orthorhombic manganese telluride (MnTe) (Cmc21, orthorhombic), -1.2% isotropic strain within the (100) plane by LDA => largest on-site spin moment 4.459 Bohr magnetons [observed: unstrained MnTe (NiAs type, P63/mmc): ordered moment 5 μB (for Mn)]
triclinic In2GaAlSb3As (P1, triclinic) by GGA-PBEsol => softest optical mode frequency at q = 0 (negative if unstable) 45.73 cm^-1
cubic intermetallic CsRb2Bi (Fm-3m, cubic) by SG4 => computed band gap Eg 0.30 eV
TlCuTe (P4/nmm) by LDA (remark: doubtful: it relaxed to a cell whose proportions differ from the given one's by over 8%) => enthalpy of formation -0.07 eV/atom
tetragonal intermetallic Mg3Ti2Ru (P4/mmm, tetragonal) by GGA-PBEsol => elastic modulus C33 73.13 GPa, elastic modulus C44 44.64 GPa, direction-averaged ωp 3.245 eV, free-carrier plasma energy in the ab plane 3.652 eV, intraband plasma frequency ωp (E ∥ c) 2.219 eV, direction-averaged ρλ 13.53 10⁻¹⁶ Ω m²
NaNO3 (R32) by GGA-PBEsol => atomic volume 12.9 Å3/atom [observed: NaNO3 (R-3c): volume 12.69 Å³/atom (diffraction)]
rhombohedral CsNCO (R3m, rhombohedral) by PBE0 => computed band gap Eg 6.23 eV
tetragonal sodium copper vanadium selenide (NaCu2VSe4) (P-42m, tetragonal) by HSE => softest optical mode frequency at q = 0 (negative if unstable) 56.42 cm^-1